Computed values

Formula  Space group  Case  Functional  Remark  Result  experiment
NaCl-type praseodymium bismuthide  -  -  r2SCAN+SOC  The undoped crystal's own electrons and holes change the coefficient by 10 μV/K or more up to 10²⁰ per cm³ at 300 K, up to 10²¹ at 600 K and up to 10²¹ at 900 K, and the second set's often at heavier doping and lower temperature too. Those values, of which some even have their sign reversed, hang on the overlap, and on giving electrons and holes the same relaxation time. r2SCAN can close a real gap. In the DFT code and without spin-orbit coupling, HSE06 gives these bands no gap  intrinsic electrical conductivity divided by the relaxation time at 300 K 100 ×10¹⁸ per Ω m s; intrinsic electrical conductivity divided by the relaxation time at 600 K 100 ×10¹⁸ per Ω m s; intrinsic electrical conductivity divided by the relaxation time at 900 K 100 ×10¹⁸ per Ω m s  -
half-Heusler ZrNiGe  F-43m  at 600 K  r²SCAN  -  phonon frequency below which 50% of the heat is carried 116 cm⁻¹; phonon frequency below which 90% of the heat is carried 200 cm⁻¹  -
Ca2LaRuO6 (calcium lanthanum ruthenium oxide)  P-1  at 300 K  r²SCAN  -  median MFP of heat-carrying phonons 33 nm; median vg of heat-carrying phonons 3.2 km/s; median phonon lifetime (heat-carrying modes) 8.3 ps  -
palladium ditelluride  P-3m1  -  r²SCAN  -  ħω_p,a 5.5 eV; c-axis plasma frequency 5.0 eV  plasma energy = 4.5 eV (in the basal plane, 10 K, infrared reflectivity), plasma energy = 4.5 eV (roughly, in the basal plane, at a low temperature, from the optical conductivity's spectral weight, on a single crystal)